According to SevenNet-0 (machine-learned potential), orthorhombic ordered In0.2Ga0.6Al0.2Sb [No. 44] has a cell volume per atom of 31.4 Å^3/atom.
At the PET-OMat-S (machine-learned potential) level, SrCu2O2 [I41/amd] shows a cell volume per atom of 15.0 Å^3/atom.
At the GGA-PBEsol level, trigonal In2AlAs2Sb [No. 156] shows a cell volume per atom of 28.4 Å^3/atom.
At the SevenNet-l3i5 (machine-learned potential) level, Fe5Co2MnPtNi [Pm] shows a cell volume per atom of 11.6 Å^3/atom.
According to PBE+D3(BJ), 3R-MoSSe [R3m] (+3% uniaxial strain along [11-20]) has a cell volume per atom of 18.6 Å^3/atom.
According to WC, HfO2 [P42/nmc] (+2% biaxial strain in the (110) plane) has a cell volume per atom of 11.3 Å^3/atom. Experimentally, unstrained HfO2 (P21/c) has a volume of 11.53 Å³/atom (diffraction).
According to SevenNet-0 (machine-learned potential), tetragonal VNbO4 [No. 119] has a cell volume per atom of 13.0 Å^3/atom.
According to SevenNet-l3i5+D3(BJ) (machine-learned potential), trigonal ordered Mg0.75Zn0.25O [No. 164] (P-3m1 order with 50% unlike pairs) has a cell volume per atom of 11.2 Å^3/atom.
At the PET-OMat-S (machine-learned potential) level, orthorhombic GeMoO5 [No. 31] (-1.5% uniaxial strain along [010]) shows a cell volume per atom of 12.5 Å^3/atom.
According to WC, tetragonal InAgSe [No. 123] (at 15 GPa) has a cell volume per atom of 22.1 Å^3/atom.
According to MACE-MPA-0 (machine-learned potential), monoclinic TiSiN2O [No. 9] (+2.4% biaxial strain in the (010) plane) has a cell volume per atom of 13.9 Å^3/atom.
At the GGA-PBE level, trigonal TiTa2V5C4 [No. 156] (-4.5% biaxial strain in the (0001) plane) shows a cell volume per atom of 11.3 Å^3/atom.